formula, space group, system, theory, result, measured
WMoS4, P-6m2, -, r2SCAN+D4, calculated Kane energy parameter of the lowest vertical band-to-band transition 0.24 eV; calculated energy of the absorption threshold above the fundamental gap 0.80 eV, -
SbTeTh2, No. 225, -, r2SCAN+rVV10, ΔHf -1.1 eV/atom, -
ClCuHgS, No. 51, -, r2SCAN+D4, volume 22 A^3/atom, ClCuHgS (Pbam): volume = 22.36 Å³/atom (diffraction)
Br3GeRb, No. 167, -, r2SCAN+rVV10, calculated Eg 0.7 eV, Br3GeRb (perovskite): band gap = 2.74 eV
ErIS, No. 59, -, r2SCAN+rVV10, ΔHf -2.1 eV/atom, -
BaITe, No. 12, "gap: HSE06, wavelength: 589, thickness: 500", r2SCAN with independent particles and HSE06's gap, polarization-dependent absorption edge shift 1.37 eV; absorption coefficient at 589 nm 47.15 per μm; theoretical maximum solar cell efficiency for a film 500 nm thick 30.1 %; high-frequency dielectric constant ε∞ in the independent-particle approximation 7.59, -
GeI4Sn, No. 10, -, DFT-r2SCAN, electron effective mass 0.36 mₑ, -
LiSbSr, No. 62, "gap: HSE06, wavelength: 589, thickness: 500", r2SCAN+rVV10, calculated Kane energy parameter of the lowest vertical band-to-band transition 0.00 eV, -